When rhombohedral K3NaCuCl6 in R-3m is calculated with SCAN, the DOS within ~0.4 eV of E_F is 0.236 states/eV per atom and the largest local magnetic moment (spin contribution) is 0.564 μ_B.
When trigonal Li13Sn5 in P-3m1 (uniaxial [1-100] strain of +1.6%, laterally clamped) is calculated with PET-OMAD-S (machine-learned potential), the energy relative to the unstrained structure is 0.919 meV atom⁻¹ and the uniaxial stress σ (positive in tension) is 1.045 GPa.
When tetragonal Sr2FeNbO6 in P4/mmm is calculated with r2SCAN meta-GGA, the mass density is 5.507 g/cc, the mean distance to the closest neighbouring atom is 2.109 Å, the lattice constant a is 3.965 Å, the cell parameter along the c axis is 8.056 Å and the mean bond length between the Sr site and its 12 nearest neighbours is 2.827 Å.
We ran PET-MAD-S 1.6+D3(BJ) (machine-learned potential) on zinc-blende InAs in F-43m (+2% uniaxial strain along [111]) (remark: without LO-TO splitting) and found that its top zone-centre optical mode is 209 1/cm. Experiment gives unstrained InAs (F-43m) a highest zone-centre phonon of 221.8 cm⁻¹ (polycrystal, 295 K, micro-Raman).
We ran DFT (PBEsol) on rhombohedral Mn2Ni4ZnSi in R-3m and found that its cell volume per atom is 11.3 A^3/atom.
We ran DFT-LDA on orthorhombic PbMg2SeTe2 in Imm2 (remark: doubtful) and found that its directional harmonic mean hole mass ⟨1/m_h*⟩⁻¹ is 0.877 mₑ.
We ran DFT (PBEsol) on hexagonal TiAlO3 in P63/mmc and found that its cell volume per atom is 10.2 A^3/atom.
We ran DFT (PBEsol) on CoPd in R-3m (+2.25% uniaxial strain along [0001]) and found that its DOS within ~0.2 eV of E_F is 1.171 states/eV per atom, its mean Fermi speed is 3.420 10⁵ m/s, its spin polarization around the Fermi energy is -73.29 % and its largest local magnetic moment (spin contribution) is 1.976 μ_B. In experiments on unstrained CoPd (phase not stated), the ordered moment is 1.97 μB (for Co, neutron diffraction).